Rb2Pt3Se4 in Fmmm; MS2; direction-averaged hole mass m_h (harmonic mean): 0.801 m_0
AmOBr in P4/nmm; r2SCAN meta-GGA; atomic volume: 21.7 A^3/atom; vs experimental value: volume 20.20 Å³/atom (diffraction)
Ca2Ni3CuSiGe in P3m1, 1 + 1 superlattice; DFT (PBEsol); bulk modulus B: 81 GPa
Ti2Pd3Pt3 in R-3m, 1 + 1 superlattice; r2SCAN meta-GGA; D_calc: 13.89 g/cm^3; mean nearest-neighbour distance: 2.763 Å; lattice parameter a: 5.527 Å; c: 13.56 Å; mean interatomic distance between platinum and its 12 nearest neighbouring atoms: 2.765 Å; mean interatomic distance between palladium and its 12 nearest neighbouring atoms: 2.765 Å
ScCoBC in Pmm2, 1 + 1 superlattice; HISS; near-Fermi-level density of states (DOS, window half-width ≈ 0.4 eV): 0.279 states/eV per atom
Ti3Ag3Pt2 in R-3m, 1 + 1 superlattice; vdW-DF-cx (remark: doubtful: it includes the strain energy of another functional's geometry); formation energy from the elements: -0.21 eV atom⁻¹
ZrTiS4 in C2/m; r2SCAN+D3(BJ); D_calc: 3.534 g/cm^3; mean nearest-neighbour distance: 2.456 Å; lattice parameter a: 13.05 Å; unit-cell parameter b: 3.544 Å; c: 6.141 Å; lattice angle β of the conventional cell: 117.9 deg
Ba2H2O2BrCl in P3m1, 2 + 2 superlattice; DFT (PBEsol); electron band mass: 0.39 m_0
LaRh2Si2O in I4/mmm; DFT (PBEsol); formation energy from the elements: -1.51 eV atom⁻¹
MnPtSe4 in C2/m; rev-vdW-DF2; formation energy from the elements: -0.38 eV atom⁻¹
In8TeSeS2 in Pmm2, 1 + 1 superlattice; PET-MAD-S 1.6 (machine-learned potential); atomic volume: 26.9 A^3/atom
HfWSi in Pnma; AM05; near-Fermi-level density of states (DOS, window half-width ≈ 0.4 eV): 0.398 states/eV per atom